Ni12GaSi6 [R-3m, rhombohedral] / GGA-PBE / atomic volume: 12.6 Å³/atom
Ba3Sm4O9 [R3, rhombohedral] / r²SCAN / atomic volume: 18.3 Å³/atom
MgH2 [Pbca, orthorhombic] / r²SCAN / atomic volume: 8.9 Å³/atom; vs measured: MgH2 (P42/mnm): volume 10.27 Å³/atom (diffraction)
α-Li3N / HSE / atomic volume: 10.7 Å³/atom; vs measured: volume 11.36 Å³/atom (diffraction)
CuMg2AlSe4 [I-42m, tetragonal] / HSE / atomic volume: 24.1 Å³/atom
SrLaO2I [Cmcm, orthorhombic] / GGA-PBE / atomic volume: 25.2 Å³/atom
NaB2 [P6/mmm, hexagonal] / GGA-PBE / atomic volume: 11.5 Å³/atom
Mg2MnC2 [P-3m1] / r2SCAN+rVV10 / atomic volume: 12.5 Å³/atom
rock-salt LuN / r2SCAN+rVV10 / atomic volume: 13.2 Å³/atom; vs measured: volume 13.53 Å³/atom (diffraction)
Li2CaGeO4 [I-42m, tetragonal] / r²SCAN / atomic volume: 10.8 Å³/atom; vs measured: volume 10.89 Å³/atom (diffraction)
AlHSe [P21/m] / r2SCAN+rVV10 / atomic volume: 17.3 Å³/atom
MnAl2O4 [I-4] / r²SCAN / atomic volume: 12.5 Å³/atom
double perovskite Ba2CaWO6 [Fm-3m, cubic] / PBE0 / atomic volume: 14.8 Å³/atom; vs measured: Ba2CaWO6 (I4/m): volume 14.81 Å³/atom (diffraction)
K2SnBi [Pbcm, orthorhombic] / r2SCAN+rVV10 / atomic volume: 36.4 Å³/atom
RbSmSe2 [R-3m, rhombohedral] / GGA-PBE / atomic volume: 32.4 Å³/atom; vs measured: volume 31.26 Å³/atom (153 K, diffraction)
wurtzite BeO [P63mc, hexagonal] / r2SCAN+rVV10 / atomic volume: 6.8 Å³/atom; vs measured: volume 6.90 Å³/atom (diffraction)